{"compound": "CdI2", "system": "sheet, +2% biaxial strain in its plane", "method": "GGA-PBEsol", "IP [eV]": 6.4}
{"compound": "rhombohedral perovskite CsGeI3", "system": "-0.5% biaxial strain parallel to (11-20)", "measured": "unstrained CsGeI3 (R3m): band gap 1.6 eV", "method": "HSE06@PBE", "calculated E_g (direct) [eV]": 1.014}
{"compound": "cubic HfNiSi", "space_group": "#216", "method": "SevenNet-0 (machine-learned potential)", "aggregate compressional wave velocity V_P [km s⁻¹]": 4.855, "polycrystalline transverse sound velocity [km s⁻¹]": 2.236, "Debye temperature from elastic constants [K]": 295.8}
{"compound": "cubic CuCr2O4", "space_group": "#227", "measured": "a = 8.35 Å (spinel)", "method": "PBE+U", "a [Å]": 8.454}
{"compound": "tetragonal CrNbO4", "space_group": "#119", "system": "+3% biaxial strain parallel to (001)", "method": "r²SCAN", "magnetic moment [μB/atom]": 0.5}
{"compound": "anatase-type SnO2", "system": "uniaxially strained by +2% along [001]", "measured": "unstrained SnO2 (P42/mnm): volume 11.91 Å³/atom (diffraction)", "method": "rigid-ion Morse (force field)", "cell volume per atom [Å³ per atom]": 13}
{"compound": "orthorhombic CaHgH3F", "space_group": "#38", "method": "r²SCAN", "calculated band-gap energy [eV]": 0.0}
{"compound": "zinc blende AlP", "method": "r²SCAN", "cell volume per atom [Å³ per atom]": 21}
{"compound": "Co3InN", "space_group": "Pm-3m", "system": "+2% uniaxial strain along [111]", "method": "GGA-PBE", "cell volume per atom [Å³ per atom]": 12}
{"compound": "orthorhombic NbZrV2Si4", "space_group": "#25", "system": "at 8 gigapascals", "method": "WC", "density of states within about 0.2 eV of the Fermi energy [states/eV per atom]": 0.678}
{"compound": "trigonal ordered PdTeSe0.5S0.5", "space_group": "#156", "system": "ordered P3m1 structure with 25% unlike-atom pairs", "method": "GGA-PBE", "remark": "doubtful: it includes the strain energy of another functional's geometry", "formation energy per atom [eV atom⁻¹]": -0.2}
{"compound": "tetragonal BaPd2Sb2", "space_group": "#123", "method": "r²SCAN", "density of states within about 0.2 eV of the Fermi energy [states/eV per atom]": 0.367}